[HSE] RuI2Br (Amm2): calculated minimum vertical gap between the valence and conduction bands = 0.88 eV, bandgap calculated with spin–orbit coupling (SOC) = 0.81 eV, calculated minimum direct band gap with spin-orbit coupling = 0.81 eV
[r²SCAN] MoAlLaO6 (P312, #149): me* in the ab plane = 1.3 m0, electron effective mass along the c axis = 1.9 m0
[r²SCAN] MoVB4 (Immm, #71): perceptual lightness L* = 85, CIE 1976 a* coordinate = 2, b* (CIELAB color) = 12, chroma in the CIE L*a*b* colour space = 12
[r²SCAN] SrCuIn (C2/m): Cu quadrupolar coupling constant CQ (absolute value) = 17.1 MHz, highest-frequency Cu NQR line = 9.83 MHz, Vzz at the In nucleus = 8.23 ×10²¹ V/m², indium electric field gradient (EFG) asymmetry parameter = 0.90, In quadrupolar coupling constant CQ (absolute value) = 154 MHz, highest-frequency In NQR line = 23.8 MHz
[r2SCAN+rVV10] HfBr4 (P2/c): V/N = 32 Å^3/atom
[r²SCAN] Ta2Eu4Na2K2O13 (C2/c, #15): effective hole mass parallel to b = 19 m0, effective hole mass along the crystallographic c axis = 32 m0
[r²SCAN] Ag5MgY6 (Immm, #71): Y 4d partial density of states at the Fermi level per eV per Y atom = 0.84, Ag 4d partial density of states at the Fermi level per eV per Ag atom = 0.054
[r²SCAN] Fe3Tm2Si5 (P4/mnc, #128): V/N = 14 Å^3/atom
[r2SCAN+rVV10] CaWO4·2H2O (C2/c, #15): cohesive energy per atom with spin-orbit coupling (SOC) = 4.99 eV per atom
[r2SCAN+rVV10] C7H5FN2S (P2_1/c, #14): splitting of the top two valence bands = 0.00 eV
[r²SCAN] Cu2Mg2Si (C2/c, #15): perceptual lightness L* = 83, CIE 1976 a* coordinate = 1, b* (CIELAB color) = -2, chroma in the CIE L*a*b* colour space = 2
[r²SCAN] magnesium scandium sulfide (MgSc2S4) (Pnma, #62): calculated bandgap = 2.1 eV [observed: MgSc2S4 (Fd-3m): band gap = 3.0 eV (powder, 300 K, optical)]
[r²SCAN] Ga2Ni2Pr3 (Pbcm, #57): density of electronic states at εF = 0.64 per eV per atom
[r²SCAN] Y3Ni6Ge2 (Im-3m): Y 4d partial density of states at the Fermi level per eV per Y atom = 0.20, Ni 3d partial density of states at the Fermi level per eV per Ni atom = 0.30, Ge 4s partial density of states at the Fermi level per eV per Ge atom = 0.007, Ge 4p partial density of states at the Fermi level per eV per Ge atom = 0.31
[r2SCAN+rVV10] SnULi2Te4 (P2/m, #10): nearest-neighbour Li–Te distance = 3.02 Å, nearest-neighbour U–Te distance = 3.02 Å, nearest-neighbour Sn–Te distance = 3.13 Å
[r²SCAN] ZnPtCa2 (Amm2, #38): σ_abs/V for a small spherical nanoparticle in water at λ = 400–700 nm = 28 μm²/μm³, σ_abs/V for a small spherical nanoparticle in water at λ = 700–1350 nm = 7.8 μm²/μm³
[r²SCAN] Sr2HoCu2GaO7 (Ima2): electron effective mass along the c axis = 0.71 m0, effective mass of electrons along the crystallographic b axis = 0.71 m0, me*[100] = 44 m0
[r²SCAN] Ni15Ca5B4 (P6_3/mmc, #194): width of the photon-energy range with hyperbolic dispersion = 0.00 eV, mean interband ε″ (800–2500 nm) = 45
[r2SCAN+rVV10] LaCsI4 (Cmc2_1, #36): average Bader volume per Cs atom = 41.6 Å3, average Bader volume per La atom = 23.2 Å3, average Bader volume per I atom = 55.6 Å3
[r²SCAN] SmPtGe (Pnma): worst-axis resistivity scaling figure of merit ρ0 × λ = 26.9 ×10⁻¹⁶ Ω m²
[r²SCAN] Sc4BBr3Cl2 (C2/m): reflectance dip wavelength = 420 nm, reflectance at the dip = 16 %
[r2SCAN+rVV10] C8H20S2Si2 (P-1, #2): V/N = 10 Å^3/atom
[r²SCAN] La2Ni2In3 (C2/m): average Bader volume per La atom = 24.0 Å3, average Bader volume per Ni atom = 18.5 Å3, average Bader volume per In atom = 24.3 Å3
[r²SCAN] AgZr6As2 (P-62m, #189): ħω_p (intraband, unscreened) = 3.08 eV, smallest principal value of unscreened ħω_p = 2.19 eV, energy of the lowest-lying plasmon = 17.09 eV, solar energy absorption of an opaque layer = 44 %, visible light transmittance of a 10 nm film = 22 %, width of the photon-energy range with hyperbolic dispersion = 0.00 eV